Calculated properties

With DFT-HSE06, we obtain for the (110) surface plane of Au$_3$Sn$_2$Bi$_2$ (space group C2/m) (d$_{slab}$ = 8.1 Å) a calculated VBM–CBM gap of 0.0 eV.

Calculations on the (110) surface plane of HfPtCuIn (space group F$\bar{4}$3m) (d$_{slab}$ = 9.1 Å) with DFT-r2SCAN yield a calculated VBM–CBM gap of 0.0 eV.

With DFT-r2SCAN, we obtain for the (010) surface of CsAgSe4 (space group P212121) (8.9 Å film) (remark: doubtful: the cell's symmetry or starting geometry may have kept it from a lower structure) a calculated VBM–CBM gap of 0.5 eV. Experiment gives bulk CsAgSe4 (P212121) a band gap of 1.63 eV (optical diffuse reflectance).

Calculations on the (10$\bar{1}$0) surface plane of La$_2$Sc (space group R32) (d$_{slab}$ = 3.6 Å) with HSE12s+SOC yield a calculated VBM–CBM gap of 0.0 eV.

Calculations on the (11$\bar{2}$0) surface plane of GaSiO$_3$ (space group P$\bar{3}$1m) (d$_{slab}$ = 9.4 Å) with DFT-HSE06 yield a calculated VBM–CBM gap of 4.8 eV.

Calculations on InAsS3 (space group Immm) with mTASK yield a calculated VBM–CBM gap of 2.1 eV.

Calculations on the (100) surface plane of La$_2$AgCu (space group Pmn2$_1$) (d$_{slab}$ = 4.7 Å) with DFT-r2SCAN yield a calculated VBM–CBM gap of 0.0 eV.

Calculations on Sr3PtAlIn2Sn2 (space group Amm2) with LDA (VWN) yield a calculated VBM–CBM gap of 0.0 eV.

With DFT-HSE06, we obtain for the (110) surface of IrGe2 (space group Fm-3m) (16.7 Å film) a calculated VBM–CBM gap of 0.0 eV.

With DFT-PBEsol, we obtain for Sn$_4$GeC$_3$ (space group P$\bar{4}$3m) a calculated VBM–CBM gap of 0.0 eV.

Calculations on Mg$_4$La$_2$PtAg (space group Amm2) with DFT-HSE06 yield a calculated VBM–CBM gap of 0.0 eV.

With DFT (LDA), we obtain for a sheet of 1T-TiTe2 (space group P-3m1) (2 layers) a calculated VBM–CBM gap of 0.0 eV. Measurements on bulk TiTe2 (P-3m1) find a band gap of 0 eV (metallic, no gap).

With DFT-r2SCAN, we obtain for the (0001) surface plane of Ta$_3$W$_4$Mo$_2$ (space group P$\bar{3}$m1) (d$_{slab}$ = 16.5 Å) a calculated VBM–CBM gap of 0.0 eV.

Calculations on the (100) surface plane of Fe$_4$Pt$_3$Pd$_2$ (space group C2/m) (d$_{slab}$ = 8.0 Å) with BEEF-vdW yield a calculated VBM–CBM gap of 0.0 eV.

Calculations on the (010) surface plane of Y$_6$Rh$_5$Cu (space group Cmmm) (d$_{slab}$ = 7.2 Å) with DFT-HSE06 yield a calculated VBM–CBM gap of 0.0 eV.

Calculations on the (101) surface plane of Mg$_4$AlSn (space group P4/mmm) (d$_{slab}$ = 7.7 Å) with DFT-HSE06 yield a calculated VBM–CBM gap of 0.0 eV.

With DFT-HSE06, we obtain for the (10-11) surface of BaGa3 (space group P63/mmc) (3.6 Å film) a calculated VBM–CBM gap of 0.5 eV.

Calculations on BaCuSi (space group P$\bar{6}$m2) with DFT-PBEsol yield a calculated VBM–CBM gap of 0.0 eV.

Calculations on the (10$\bar{1}$0) surface plane of Sc$_4$Pd$_2$AgIn (space group R$\bar{3}$m) (d$_{slab}$ = 5.5 Å) with DFT-HSE06 yield a calculated VBM–CBM gap of 0.0 eV.

Calculations on WAlN$_2$ (space group P3m1) with DFT-r2SCAN yield a calculated VBM–CBM gap of 0.0 eV.

Calculations on a (110) slab of Au$_5$CuBi$_4$ (~12 Å thick, outermost Bi replaced by As) with DFT-HSE06 yield a calculated VBM–CBM gap of 0.0 eV.

With AM05, we obtain for the (010) surface plane of Pd$_2$AsTe (space group P2$_1$/c) (d$_{slab}$ = 16.1 Å) a calculated VBM–CBM gap of 0.0 eV.

With HISS, we obtain for the (100) surface of WV2IrO8 (space group Imm2) (9.8 Å film) a calculated VBM–CBM gap of 0.0 eV.

Calculations on the (10$\bar{1}$0) surface plane of ruthenium monoboride (RuB) (space group P6$_3$/mmc) (d$_{slab}$ = 7.4 Å) with DFT-HSE06 yield a calculated VBM–CBM gap of 0.0 eV.